formula  space group  case  functional  result  experimental value
Sc2Pt3Al5  No. 36  -  r2SCAN meta-GGA  net magnetic moment 0.0 μB per atom  -
AgZn2InS4  No. 121  -  r2SCAN+rVV10  bulk modulus 72 GPa  -
Ti3GeO8  No. 38  -  DD-r2SCANH with spin-orbit coupling  excess of the least direct gap over the band gap by DD-r2SCANH 0.00 eV  -
Cu6Mn9O20  No. 2  -  r2SCAN+U  volume 10 Å³ per atom  -
Cd2BeTe3  Cc  (22-1) surface  r2SCAN+rVV10  surface energy 0.5 J/m²  -
α-cobaltous sulfate  -  -  r2SCAN meta-GGA  formation energy -1.4 eV per atom  formation enthalpy = -888 kJ/mol, or -1.534 eV/atom (powder, 298.15 K, calorimetry)
ScInTe3  No. 36  -  DD-r2SCANH with spin-orbit coupling  theoretical band gap 1.1 eV  -
Hf2Hg  No. 139  -  r2SCAN, from the optical spectrum  plasma energy of the free electrons 4.02 eV  -
TaNb2WS8  No. 44  -  rev-vdW-DF2  formation energy -1.1 eV per atom  -
Ge(SeO3)2  No. 14  -  HSE06 hybrid DFT  lattice thermal conductivity in its best direction at 300 K by the Boltzmann equation in HSE06 13.20 W/(m K)  -
pyrochlore Tl2Mn2O7  -  -  r2SCAN meta-GGA  volume 11 Å³ per atom  -
Ni2ZrAl  Fm-3m  -  r2SCAN meta-GGA  density 6.95 g/cm³; energy above competing phases 31 meV/atom; cohesive energy 5.25 eV/atom; states at Fermi level 0.78 per eV per atom  -
MnIn2F6  No. 2  -  r2SCANh  theoretical least direct gap 3.42 eV; density 5.34 g/cm³; energy above competing phases 7 meV/atom  -
GaGeTe  R-3m  -  r2SCAN+rVV10  theoretical band gap 0.5 eV  -
spinel Y2MgTe4  -  -  HSE06 hybrid DFT  theoretical least direct gap 1.32 eV; theoretical band gap with spin-orbit coupling 1.01 eV; density 4.82 g/cm³; energy above competing phases 10 meV/atom  -
ZnGaAsS  R3m  -  Boltzmann equation in r2SCAN  share of the lattice thermal conductivity that is tunnelling between modes at 300 K by the Boltzmann equation in r2SCAN 0.54 %; ratio of the best direction's lattice thermal conductivity to the worst's at 300 K by the Boltzmann equation in r2SCAN 1.02; lattice thermal conductivity in its worst direction at 300 K by the Boltzmann equation in r2SCAN 19.97 W/(m K); mean width of the phonons, as a share of their frequency, at 300 K by the Boltzmann equation in r2SCAN 1.43 %; mean lattice thermal conductivity in r2SCAN at 300 K 20.26 W/(m K)  -